Computed values

Compound & Symmetry & Case & Functional & Remark & Result & expt. \\
\hline
RuRhGa2 & P4/mmm & - & BEEF-vdW & - & θ$_{D}$ from elastic constants 401.7 K & - \\
ZnAl$_{2}$SnP$_{4}$ & I$\bar{4}$2m & - & r²SCAN & - & directional harmonic mean hole mass ⟨1/m$_{h}$*⟩⁻¹ 0.281 m_e & - \\
Ag2MgGeS2Se2 & Fmm2 & - & HSE06 & doubtful & directional harmonic mean hole mass ⟨1/m$_{h}$*⟩⁻¹ 0.452 m_e & - \\
Ni$_{5}$BiTe$_{2}$ & I4/mmm & - & rVV10 & - & ΔH$_{f}$ 0.00 eV per atom & - \\
SrBiAsO6 & P312 & +2.4% biaxial strain in the (0001) plane & PBEsol & - & V/N 14.6 Å3/atom & - \\
Rh3Ag2Sb & P-3m1 & +1.2% biaxial strain in the (0001) plane & r²SCAN & without LO-TO splitting & highest-frequency Γ mode without LO–TO splitting 214 1/cm & - \\
TiAuNiAl & F$\bar{4}$3m & - & r²SCAN & - & ΔH$_{f}$ -0.49 eV per atom & - \\
RuIn$_{2}$ & Fddd & - & r²SCAN & - & θ$_{D}$ from elastic constants 294.5 K & - \\
RhPdZnGa & Cmm2 & - & PBEsol & - & V/N 13.6 Å3/atom & - \\
La2AlGa & Amm2 & - & MACE-MPA-0 (machine-learned potential) & doubtful: the cell is unstable against strain in DFT & bulk elastic modulus 37 GPa & - \\
Cr$_{8}$N & Fm$\bar{3}$m & - & HSE06 & - & V/N 10.7 Å3/atom & - \\
WZnAl$_{2}$ & I$\bar{4}$m2 & -2% biaxial strain in the (001) plane & r²SCAN & - & unit-cell parameter a 3.629 Å; unit-cell parameter c 8.536 Å; theoretical density 8.958 g/cc; average nearest-neighbor distance 2.566 Å; minimum first-shell distance around W 2.566 Å; maximum first-shell bond length around tungsten 2.801 Å & - \\
TiSi$_{3}$C$_{4}$ & R3m & - & AM05 & - & V/N 10.9 Å3/atom & - \\
BaCaSi$_{4}$ & P$\bar{3}$m1 & - & PBEsol & - & electronic DOS in a window of about ±0.2 eV centered on the Fermi energy 0.288 states/eV per atom; G$_{VRH}$ 38.36 GPa; VRH Young's modulus 95.02 GPa; C$_{11}$ 136.8 GPa; C$_{12}$ 50.49 GPa; C$_{13}$ 34.22 GPa & - \\
RbAu3S2 & P-3m1 & - & PBEsol+D3(BJ) & doubtful: it relaxed to a cell whose proportions differ from the given one's by over 8% & V/N 24.1 Å3/atom & - \\
InGa$_{3}$P$_{2}$Sb$_{2}$ & R3m & - & HISS & - & V/N 25.3 Å3/atom & - \\
Mg$_{5}$ZnS$_{2}$Te$_{4}$ & P3m1 & - & PET-MAD-S 1.6 (machine-learned potential) & - & lowest q = 0 optical phonon frequency ν$_{opt}$ (minus sign if imaginary) 22.91 1/cm & - \\
CsRb3AuBr3 & Amm2 & - & r2SCAN+D4 & - & V/N 42.8 Å3/atom & - \\
SnSi$_{2}$ & I$\bar{4}$m2 & at 4 GPa & GFN1-xTB (tight binding) & - & V/N 24.0 Å3/atom & - \\
Mn$_{2}$FeGa & F$\bar{4}$3m & - & revTPSS & doubtful: it includes the strain energy of another functional's geometry & ΔH$_{f}$ -0.03 eV per atom & - \\
MnCo$_{4}$Ga$_{3}$ & R$\bar{3}$m & -3.6% biaxial strain in the (0001) plane, other dimensions held & HSE06 & doubtful: the run may have ended in a false, metastable or unconverged electronic or spin state & electronic DOS in a window of about ±0.2 eV centered on the Fermi energy 0.475 states/eV per atom; spin polarization P close to the Fermi level -47.86 %; maximum site-projected spin moment 3.833 μ_B; energy relative to the unstrained structure 27.26 meV/atom; ⟨σ$_{∥}$⟩ (tension positive) -4.503 GPa & - \\
Ca$_{2}$HfZrN$_{4}$ & P2/m & - & PBEsol & - & ΔH$_{f}$ -1.68 eV per atom & - \\
antifluorite K$_{2}$O & - & - & HSE06 & - & V/N 21.9 Å3/atom & volume = 22.22 Å³/atom (diffraction) \\
Cs$_{2}$KRbPt$_{2}$C$_{4}$ & Cm & - & HSE12+SOC & - & computed bandgap 1.85 eV & - \\